Within HISS, Ag3P (Pm-3m) is found to have a computed smallest direct gap of 2.098 eV, a hole mass (harmonic mean over directions) of 0.657 m_e, a shear modulus (Hill average) of 12.00 GPa, a Young's modulus (Hill average) of 33.13 GPa, an elastic constant C11 of 119.3 GPa and an elastic constant C12 of 9.81 GPa.
Experimentally, ZnP2 (P41212) at ambient pressure has a smallest direct gap of 2.46 eV (optical spectra). Within HSE06 hybrid DFT, ZnP2 (Pna21) (at 5 GPa) is found to have a computed smallest direct gap of 2.618 eV.
the magnesium tungsten oxide Mg2WO5 (#63) was studied in r2SCAN meta-GGA, where its electron effective mass equals 1.33 electron masses.
the cobalt nickel silicide CoNiSi2 (#4) was studied in WC (remark: doubtful: it includes the strain energy of another functional's geometry), where its formation energy equals -0.59 eV per atom.
Ta2Se3 (P21/m) (-1.5% biaxial strain in the (100) plane) was studied in HSE06 hybrid DFT, where its computed band gap equals 0.00 eV.
Within r2SCAN meta-GGA, the neptunium nickel germanide NpNi2Ge2 (#139) is found to have a magnetic moment of 0.00 μB per atom.
Within DFT (PBEsol), RbKBrI (P4/mmm) (+1.6% biaxial strain in the (110) plane) is found to have a volume of 43.3 Å³ per atom.
Within r2SCAN meta-GGA, the manganese molybdenum nitride Mn2MoN (#160) (+1% (11-20) biaxial strain) is found to have a density of states within about 0.2 eV of the Fermi level of 0.774 states/eV per atom, a mean Fermi velocity of 2.661 10⁵ m/s, a spin polarisation near the Fermi level of -10.48 % and a largest spin moment on one atom of 2.794 μB.
Within DFT (PBEsol), CaPd2SiP (#107) is found to have a density of states within about 0.2 eV of the Fermi level of 0.449 states/eV per atom.
the rubidium aluminum sulfide RbAlS2 (#71) was studied in DFT (PBEsol) (remark: without LO-TO splitting), where its highest zone-center phonon equals 529 cm⁻¹.
Within r2SCAN+SOC, lanthanum monosilicate (La2SiO5) (#15) (+3% (001) biaxial strain) is found to have an energy relative to the unstrained cell of 13.25 meV/atom and a mean in-plane stress, positive in tension of 4.395 GPa.
Within DFT (PBEsol), LaTaSbO6 (#149) (using the LaRuSbO6 cell parameters) is found to have an elastic constant C33 of 162.4 GPa, an elastic constant C44 of 61.85 GPa, a Poisson's ratio (Hill average) of 0.370, a longitudinal speed of sound in a polycrystal of 5.556 km/s, a transverse speed of sound in a polycrystal of 2.527 km/s and an elastic Debye temperature of 354.3 K.
nitrogen(IV) oxide (NO2) (#2) (P = 4.5 GPa) was studied in rVV10, where its computed band gap equals 1.93 eV.
In the lab, unstrained SiC (3C, F-43m) shows a smallest direct gap of 6.0 eV (298 K). In the lab, unstrained SiC (4H, P63mc) shows a hole mass of 1 m_e (density-of-states). 4H-carborundum ([1-100], [11-20] shear strain component = +1.5%) was studied in HSE06 hybrid DFT, where its computed smallest direct gap equals 4.351 eV, its hole mass (harmonic mean over directions) equals 0.684 m_e, its energy relative to the unstrained cell equals 1.500 meV/atom and its shear stress equals 3.120 GPa.
Within SevenNet-0 (machine-learned potential), the dysprosium indium selenide DyInSe2 (#166) is found to have a shear modulus (Hill average) of 19.13 GPa, a Young's modulus (Hill average) of 49.32 GPa, an elastic constant C11 of 64.10 GPa, an elastic constant C12 of 21.33 GPa, an elastic constant C13 of 27.54 GPa and an elastic constant C33 of 71.09 GPa.
Within r2SCAN meta-GGA, WSiO4 (#25) (Pmm2 ordered phase, 40% dissimilar pairs) is found to have a volume of 9.8 Å³ per atom.